Computed values

| crystal | space group | system | method | remark | calculated band gap [eV] | measured |
|---|---|---|---|---|---|---|
| Li2PdI6 | I4/mmm | - | r2SCAN meta-GGA | doubtful: the gap is so narrow that the bands may be crossed or inverted | 0.13 | - |
| alpha-TeO2 | P41212 | - | r2SCAN meta-GGA | - | 3.27 | optical gap = 3.75 eV (α) |
| wurtzite AlSb | - | - | DFT (PBEsol) | - | 0.90 | AlSb (F-43m): band gap = 1.58 eV (indirect) |
| K2SnGeCl6 | Pm | +1.5% biaxial strain in the (100) plane | HSE06@PBE | - | 3.83 | - |
| Sr2MnFeO6 | P4/mmm, No. 123 | -1.6% biaxial strain in the (100) plane | PW91 | - | 0.00 | - |
| Al5PAs4 | Cm | on the lattice of Ga5PAs4 | PBE0 | - | 2.75 | - |
| Ba2ZnTeO6 | Fm-3m, No. 225 | - | BLYP | - | 0.70 | Ba2ZnTeO6 (12-layer polytype, R-3m): band gap = 3.52 eV (powder, UV-visible absorption) |
| CdZnTe2 | P3m1, No. 156 | +3% biaxial strain in the (0001) plane, other dimensions held | PBE+SOC | - | 0.44 | - |
| HfPtSe4 | P2/m, No. 10 | +1% biaxial strain in the (100) plane | GW (G₀W₀@PBE) | - | 0.84 | - |
| Ge2SSe | - | free-standing 2D crystal, +2.4% biaxial strain in its plane | HSE06@PBE | - | 1.99 | - |
| Hf2Ni2GeSi3 | Pm, No. 6 | +2% uniaxial strain along [100], other dimensions held | DFT (PBE) | - | 0.00 | - |
| Zn6SeS2Te3 | P31m | +0.8% biaxial strain in the (0001) plane | DFT (PBEsol) | - | 0.33 | - |
| Sr2Zr2O5Te | I422, No. 97 | at 2 GPa | r2SCANh | - | 2.50 | - |
| cubic SrTiO3 | - | - | GW (G₀W₀@LDA) | - | 3.39 | band gap = 3.2 eV (powder, photoelectrochemical photocurrent spectrum) |
| SnGe2S3 | I4/mmm, No. 139 | - | HSE06@PBE | doubtful: the step to a band edge, which was taken from another method's bands, may not hold here | 0.00 | - |
| Mg3CdO4 | Pm-3m | +2% biaxial strain in the (001) plane, other dimensions held | HSE06@PBE | - | 2.44 | - |
| Nb4CN3 | Pm, No. 6 | -0.5% biaxial strain in the (100) plane | DFT-LDA | - | 0.00 | - |
| KYMn2O6 | P-6m2, No. 187 | - | DFT (PBE) | - | 0.00 | - |
| ZrS2 | - | free-standing 2D crystal, +2% biaxial strain in its plane | DFT (PBEsol) | - | 1.26 | - |
| Mg6CdZnO8 | P2/m | +1.5% biaxial strain in the (010) plane | GLLB-SC | - | 4.83 | - |
| KNbSe2 | P63/mmc, No. 194 | -3% biaxial strain in the (0001) plane, other dimensions held | GW (G₀W₀@PBE) | - | 1.13 | - |
| AlGa2SbAs2 | P3m1, No. 156 | - | HSE06 hybrid DFT | - | 0.69 | - |
| rhombohedral perovskite HgTiO3 | R-3c, No. 167 | - | PW91 | - | 1.47 | - |
| SnGeO4 | Pmn21, No. 31 | +1.5% uniaxial strain along [100] | HSEsol | - | 2.28 | - |
| BeCd3S2Se2 | P3m1 | -0.5% biaxial strain in the (11-20) plane | PW91 | - | 0.93 | - |
| Fe4N | Pm-3m, No. 221 | +1% uniaxial strain along [001], other dimensions held | LDA (VWN) | - | 0.00 | - |
| Rb2PbCdCl6 | P4/mmm, No. 123 | - | SCAN | - | 1.45 | - |
| TaNbO5 | Pm | at 3 GPa | HSE06@PBE | - | 3.72 | - |
| LuTaO4 | Cmmm | - | SCAN | - | 3.07 | - |
| Ga3Al5As8 | P3m1, No. 156 | -2.4% biaxial strain in the (11-20) plane | r2SCAN meta-GGA | - | 1.10 | - |
| orthorhombic Sr2Si | - | +1.5% biaxial strain in the (010) plane, other dimensions held | DFT-LDA | - | 0.29 | - |
| Cu3SSe2 | Cmcm, No. 63 | - | DFT (PBE) | - | 0.00 | - |